Calculated properties

According to SevenNet-0+D3(BJ) (machine-learned potential), Se₆TeTi₂ (C2/m, #12) has a lowest zone-centre optic mode frequency (negative when imaginary) of 22.72 cm-1. At the vdW-DF2 level, the (110) surface of Pb2Sn4S3Se3 (P2/m) (3.6 Å film) shows an E_vac − E_CBM of 4.3 eV. According to rev-vdW-DF2, a two-dimensional structure of SSeW (Pnma, #62) (3 ML) has an E_vac − E_CBM of 3.9 eV. According to HSE06, Cd_Mg in In₂LaMgPd₄ (R3̄m, #166) (1 of 4 replaced) has a ΔE_sub of 0.8 eV. At the HSE06 level, Ba_Sr (14-fold site) in Ag₂Sr₃ (R3̄, #148) (5.56% Ba doping) shows an average DOS within approximately ±0.4 eV of the Fermi level of 0.651 states/eV per atom. According to PET-MAD-S 1.6 (machine-learned potential), Sc2SbS (Pnma) has a lowest zone-centre optic mode frequency (negative when imaginary) of 73.70 cm-1. According to r²SCAN, neutral V_Ni (12-fold site) in Ni₁₂Ti (I4/mmm, #139) (26-site supercell) has an average DOS within approximately ±0.4 eV of the Fermi level of 1.203 states/eV per atom, a degree of spin polarisation around E_F of -60.87 %, a total spin magnetic moment of the cell of 12.2 μB and a maximum site-projected spin moment of 0.743 μB. According to HISS, triclinic CuO₄W (P1̄, #2) (remark: not the ground state) has a maximum site-projected spin moment of 0.814 μB. As measured, it has an ordered moment of 0.67 μB (for Cu). At the HISS level, neutral Hg_Cu in CuF₅Hg (P1̄, #2) (28-site supercell) (remark: doubtful) shows a theoretical widest gap in the density of states around E_F of 2.004 eV. According to HSE06, Mn_Sn in ilmenite-type O₃SnZn (R3̄, #148) (1 of 8 replaced) (remark: doubtful: it includes the strain energy of another functional's geometry) has a ΔE_sub of 0.1 eV. According to MACE-MPA-0 (machine-learned potential), W_Sn in rock-salt SeSn (1 of 16 replaced) has a ΔE_sub of 2.4 eV. According to AM05, neutral V_C (site 2 of 2) in Al₃C₃Hf₄Nb₂ (C2/c, #15) (24-atom cell, chemical potentials of the pure elements) (remark: doubtful: it includes the strain energy of another functional's geometry) has an E_f of 3.3 eV. According to AM05, Hf substituting for Sc in rock-salt ScS (Fm-3m) (1 in 16) has an average DOS within approximately ±0.4 eV of the Fermi level of 0.558 states/eV per atom. At the LDA level, a thin (100)-oriented layer of AlInSrTe₄ (around 12 Å in thickness, indices relative to the ordered structure's axes, outermost Te exchanged for Se) shows an E_vac − E_CBM of 4.5 eV. According to HSE06, Rh_Si in Mn5Si3-type Nb₅Si₃ (1 of 12 replaced) has a ΔE_sub of 1.0 eV. According to MS1, a BaI₄(100) slab (P1̄, #2) (t_film = 17.2 Å) has an E_vac − E_CBM of 4.3 eV. According to PET-OMat-S (machine-learned potential), Cd₆S₄SeTe (Cm, #8) has a transverse elastic wave velocity in the polycrystal of 1.806 km s⁻¹ and a Θ_D (elastic) of 198.3 K. At the rev-vdW-DF2 level, neutral V_Se (site 2 of 4) in PtS₂Se₄Sn₂ (P3m1, #156) (36-atom cell, chemical potentials of the pure elements) (remark: doubtful: it includes the strain energy of another functional's geometry) shows an E_f of 1.0 eV. According to r²SCAN, Li_Mg in MgO₆Pt₃ (Cmmm, #65) (1 of 4 replaced) (remark: doubtful) has a total spin magnetic moment of the cell of 0.333 μB and a maximum site-projected spin moment of 0.067 μB. At the r2SCAN+rVV10 level, TaNb4Cu4Si4 (I4/m) shows an average DOS within approximately ±0.4 eV of the Fermi level of 0.303 states/eV per atom. According to HISS, Mn_V (12-fold site) in LaOSe₂V (C2/m, #12) (1 of 6 replaced) has a total spin magnetic moment of the cell of 14.49 μB and a maximum site-projected spin moment of 3.949 μB. At the HSE06 level, a PPd₄(110) slab (I4₁/a, #88) (t_film = 7.2 Å) (remark: doubtful: it includes the strain energy of another functional's geometry) shows a surface formation energy of 1.3 J/m^2. At the LDA level, Y5PdIn4 (P4/mmm) shows a theoretical electronic band gap of 0.0 eV. According to r²SCAN, a Pd₃Pt(100) slab (I4/mmm, #139) (t_film = 7.8 Å) has an average DOS within approximately ±0.2 eV of the Fermi level of 1.797 states/eV per atom. According to PET-OMat-S (machine-learned potential), RuTa₃W₂ (P4/mmm, #123) has a volume per atom of 17 Å3/atom. At the LDA level, the (010) surface of Ga4NP2As (Cm) (9.3 Å film) shows an ionisation energy of 5.5 eV. At the MACE-MPA-0 (machine-learned potential) level, AgPd₅Sn₃ (P6₃/mcm, #193) shows a C44 of 15.14 GPa, a Poisson's ratio (Hill) of 0.398, a speed of sound (longitudinal, polycrystalline) of 3.758 km s⁻¹, a transverse elastic wave velocity in the polycrystal of 1.550 km s⁻¹ and a Θ_D (elastic) of 200.2 K. At the HSE06 level, CNNb₂ (Imm2, #44) shows a theoretical electronic band gap of 0.0 eV. According to PBEsol, NY₅ (R3̄m, #166) has a bulk modulus of 56 GPa. At the r2SCAN+SOC level, neutral V_Hf (site 2 of 2) in Hf₄MgS₈ (C2/m, #12) (26-atom cell, chemical potentials of the pure elements) shows an E_f of 3.1 eV. At the HSE12 level, a Ba₂O₈Sn₃(110) slab (C2/m, #12) (t_film = 5.7 Å) (remark: doubtful: it includes the strain energy of another functional's geometry) shows a surface formation energy of 0.8 J/m^2. At the PBEsol level, a beta-MoO₄Zn(001) slab (t_film = 7.3 Å) shows an ionisation energy of 7.6 eV.